Calculated properties

When Hg<sub>4</sub>OF<sub>6</sub> [No. 186] is calculated with r2SCAN, the computed minimum direct energy gap is 0.66 eV. We ran r²SCAN+U on Cs<sub>2</sub>CoO<sub>3</sub> [No. 187] and found that its computed minimum direct energy gap is 1.54 eV. We ran PBE on Li2TiO3 [C2/c] and found that its computed minimum direct energy gap is 3.59 eV. When Sr<sub>2</sub>SiB<sub>2</sub>O<sub>7</sub> [No. 113] is calculated with HSE06, the computed minimum direct energy gap is 7.07 eV, the ρ is 4.20 g/cm^3 and the energy relative to competing phases is 67 meV per atom. We ran r²SCAN+rVV10 on LaGdO<sub>2</sub>Br<sub>2</sub> [No. 99] and found that its computed minimum direct energy gap is 4.26 eV. We ran r²SCAN+rVV10 on Cr<sub>2</sub>CCl<sub>2</sub> [No. 166] and found that its computed minimum direct energy gap is 1.46 eV. When Li2CaSiO4 [I-42m] is calculated with HSE06, the computed minimum direct energy gap is 7.70 eV, the ρ is 2.95 g/cm^3 and the energy relative to competing phases is -9 meV per atom. We ran HSE06 on KLiIn [No. 121] and found that its computed minimum direct energy gap is 0.44 eV. When MgBeC<sub>4</sub> [No. 134] is calculated with HSE06, the computed minimum direct energy gap is 4.99 eV. Experimentally, Cs2AgBiBr6 (Fm-3m) has a smallest direct gap of 2.5 eV (film, optical absorption). We ran HSE06 on Cs<sub>2</sub>AgBiBr<sub>6</sub> double perovskite and found that its computed minimum direct energy gap is 3.21 eV. We ran r2SCAN on Pb<sub>2</sub>HgCl<sub>6</sub> [No. 12] (no spin) and found that its computed minimum direct energy gap is 3.13 eV. We ran r²SCAN+D4 on AsI<sub>3</sub> [No. 2] and found that its computed minimum direct energy gap is 2.12 eV.